formula, symmetry, case, method, remark, result, measured
Mg4SnSiO8, F-43m, -, DFT-LDA, doubtful, hole mass (harmonic mean over directions) 3.326 m_e, -
ordered Ga₀.₅Al₀.₅BAs₂, "Cm, monoclinic", using the GaAlB₂P₄ cell parameters, TPSSh, -, calculated band gap 0.8 eV, -
ordered Ga₀.₅Al₀.₅P, "P-4m2, tetragonal", -, DFT (PBEsol), -, volume 20 Å³ per atom, -
Cu₂AuAg₆Sn₃, "C2/m, monoclinic", -, DFT (PBEsol), -, density 10.61 g/cm³; mean distance to the nearest neighbour 2.839 Å; lattice constant a 10.18 Å; lattice constant b 5.734 Å; lattice constant c 7.124 Å; β of the conventional cell 92.40 °, -
Tl3CO3F, P63/m, -, DFT-LDA, -, volume 17 Å³ per atom, Tl3CO3F (P21/m): volume 18.27 Å³/atom (diffraction)
PdAuIn, "Imma, orthorhombic", -, DFT (PBEsol), -, density of states within about 0.2 eV of the Fermi level 0.252 states/eV per atom; shear modulus (Hill average) 42.55 GPa; Young's modulus (Hill average) 113.3 GPa; Poisson's ratio (Hill average) 0.332; longitudinal speed of sound in a polycrystal 3.853 km/s; transverse speed of sound in a polycrystal 1.933 km/s, -
BaLaCuO4, I4mm, +1% biaxial strain in the (001) plane, PBEsol+DMFT, -, largest lasting moment of a d shell in the paramagnet 0.166 μB; largest instantaneous moment of a d shell 0.939 μB; mass enhancement of the quasiparticles 1.373, -
ordered NaIn₂I₀.₅Cl₂.₅, "C2/m, monoclinic", -, r2SCAN meta-GGA, doubtful, hole mass (harmonic mean over directions) 0.845 m_e, -